Simulation summary

InP by PET-OMAD-S (machine-learned potential) -> G_VRH 31.61 GPa, aggregate Young's modulus Y (VRH) 81.32 GPa, elastic tensor component C11 90.39 GPa, elastic tensor component C12 49.94 GPa, elastic tensor component C44 42.64 GPa, Poisson's ratio from the Hill-averaged bulk and shear moduli 0.286; vs lab value: shear modulus = 34.3 GPa (isotropic average of measured elastic constants), Young's modulus = 86 GPa, C11 = 102.2 GPa (zinc-blende, single crystal, 298 K, average of three measurements, ultrasound velocity), C12 = 57.6 GPa (single crystal, 298 K), C44 = 46 GPa (cubic ZnS structure), Poisson's ratio = 0.292 (isotropic average of measured elastic constants)
Ba2S3 in #109, under uniaxial strain of +4.5% in the [001] direction, other dimensions fixed by GLLB-SC -> hole effective mass mh* harmonically averaged over directions 1.512 mₑ
rock-salt GaN in Fm-3m by DFT-PBE -> unit-cell edge length a 4.273 Å, D_calc 7.127 g/cm³, mean nearest-neighbour (NN) spacing 2.137 Å, d_min(Ga–first shell) 2.137 Å, maximum distance from Ga to its first-shell neighbors 2.137 Å; vs lab value: GaN (P63mc): density = 6.1 g/cm³ (298 K)
beta-WB, under 5 GPa by MS2 -> N(E) within ~0.2 eV of EF 0.389 states/eV per atom, mean magnitude of the group velocity on the Fermi surface 6.818 10⁵ m/s
YCd4SbO4 in #123 by SevenNet-l3i5 (machine-learned potential) -> elastic tensor component C44 17.62 GPa, Poisson's ratio from the Hill-averaged bulk and shear moduli 0.361, longitudinal sound speed in the polycrystalline material 3.904 km s⁻¹, transverse elastic wave velocity in the polycrystal 1.819 km s⁻¹, Debye temperature (elastic) 229.9 K
ZnInGaTe4 in #5, (001) in-plane biaxial strain of +1.5% by DFT-PBEsol -> electron effective mass 0.09 mₑ
YScAlN3 in #156 by PET-MAD-S 1.6 (machine-learned potential) (remark: without LO-TO splitting) -> maximum zone-center phonon frequency (no LO-TO splitting) 706 cm^-1
NbSiC2 in #115 by DFT-r2SCAN -> average volume per atom 12.4 Å³ per atom
HgS in P63mc, +3.38% shear strain between [11-20] and [1-100] by DFT-PBEsol -> strain energy per atom 1.246 meV per atom, shear stress 0.483 GPa
Ti2VCu3 in #156, under 8 GPa by PET-MAD-S 1.6 (machine-learned potential) -> average volume per atom 12.9 Å³ per atom
CoPt2Cu2 in #160, +1.5% axial strain in the [11-20] direction by PET-OMat-S (machine-learned potential) -> average volume per atom 13.5 Å³ per atom
PdNi6Cu2Sn3 in #164 by PET-OMat-S (machine-learned potential) -> average volume per atom 13.6 Å³ per atom
rock-salt CaTe in Fm-3m, +2% uniaxial strain along [001] by DFT-PBEsol -> average volume per atom 31.7 Å³ per atom; vs lab value: unstrained CaTe (Fm-3m): volume = 31.93 Å³/atom (diffraction)
MoO3-II in #11 by mBJ -> calculated band gap 2.37 eV; vs lab value: MoO3 (orthorhombic alpha-MoO3, Pnma): band gap = 3.2 eV
CuPt-ordered Ga2PAs by DFT-PBE -> calculated minimum direct band gap 0.674 eV; vs lab value: GaP0.5As0.5 (alloy, F-43m): smallest direct gap = 2.04 eV (polycrystal, 1e+17 carriers per cm³, 300 K, electroreflectance)
MgAuN in #216 by PET-OMat-S (machine-learned potential) (remark: without LO-TO splitting) -> maximum zone-center phonon frequency (no LO-TO splitting) 201 cm^-1
SbSI in #11, -1.5% axial strain in the [100] direction by PBE+D3(BJ) -> average volume per atom 31.4 Å³ per atom; vs lab value: unstrained SbSI (Pnma): volume = 29.49 Å³/atom (diffraction)
TaSi4C5 in #8 by DFT-PBE -> N(E) within ~0.2 eV of EF 0.311 states/eV per atom
Y3AlN4 in #65, ordered Immm structure with 42% unlike-atom pairs by DFT-PBEsol -> total-energy difference E − E(ordered Cmmm) 0.000 meV per atom
SiGe7 in Pmm2 by DFT-r2SCAN -> calculated minimum direct band gap 0.743 eV
Sn2PbSi5 in #35 by MACE-MPA-0 (machine-learned potential) (remark: without LO-TO splitting) -> maximum zone-center phonon frequency (no LO-TO splitting) 370 cm^-1
NiGa2S4 in #12, +0.5% axial strain in the [010] direction by rev-vdW-DF2 -> largest local magnetic moment (spin contribution) 1.059 μB, strain energy per atom 0.111 meV per atom, longitudinal stress in uniaxial tension (+) or compression (−) 0.523 GPa
Al5AsSb4 in #44 by SevenNet-0+D3(BJ) (machine-learned potential) (remark: without LO-TO splitting) -> maximum zone-center phonon frequency (no LO-TO splitting) 314 cm^-1
Li4Au2AlPb in #160 by DFT-PBE -> D_calc 8.034 g/cm³, mean nearest-neighbour (NN) spacing 2.688 Å, unit-cell edge length a 4.525 Å, unit-cell edge length c 22.93 Å, average nearest-neighbor distance at the 8-coordinate Al site 2.724 Å